Calculated properties

When PbSiAsSb (R3m) is calculated with rev-vdW-DF2, the volume is 33.5 Å³ per atom.
When NbNO (I41md) (at 4 GPa) is calculated with PBE, the volume is 13.1 Å³ per atom. Measurements on NbNO (P21/c) at ambient pressure find a volume of 10.65 Å³/atom (diffraction).
When Fe7Co (P2/m) (uniaxial [010] strain of -1%) is calculated with MACE-MPA-0 (machine-learned potential), the volume is 11.8 Å³ per atom.
We ran Stillinger-Weber (force field) on CdZnSSe (P3m1) and found that its volume is 23.6 Å³ per atom.
When Ti2AgCu3 (P3m1) is calculated with SevenNet-0 (machine-learned potential), the volume is 14.8 Å³ per atom.
When Mg2ScSbO2 (I4/mmm) (at 4 GPa) is calculated with PBEsol, the volume is 14.3 Å³ per atom.
We ran r²SCAN on Ti2Ag (I4/mmm) and found that its volume is 17.1 Å³ per atom.
When Mg3SSeTe (P3m1) is calculated with SevenNet-0 (machine-learned potential), the volume is 27.9 Å³ per atom.
We ran CHGNet 0.3.0+D3(BJ) (machine-learned potential) on LaSb5O12 (R-3m) and found that its volume is 14.0 Å³ per atom. In the lab, LaSb5O12 (R-3m) shows a volume of 13.96 Å³/atom (293 K, diffraction).
When rocksalt yttrium nitride (Fm-3m) is calculated with r²SCAN, the volume is 14.7 Å³ per atom. When it is measured, the volume is 14.65 Å³/atom (diffraction).
We ran PBEsol on BaSrMnWO6 (F-43m) (at 16 GPa) and found that its volume is 11.2 Å³ per atom.
We ran LDA on AlIn3P4 (Cm) and found that its volume is 23.5 Å³ per atom.
We ran GFN1-xTB (tight binding) on SnSi3C4 (P-43m) ((111)-plane biaxial strain: +0.5%) and found that its volume is 11.8 Å³ per atom.
When Hg4SSeTe2 (P3m1) is calculated with Stillinger-Weber (force field), the volume is 29.9 Å³ per atom.
When SnSi11 (Cm) (at 2 GPa) is calculated with GFN1-xTB (tight binding), the volume is 24.1 Å³ per atom.
When Sb4S3Te3 (Immm) (at 2 GPa) is calculated with PET-OMat-S (machine-learned potential), the volume is 26.9 Å³ per atom.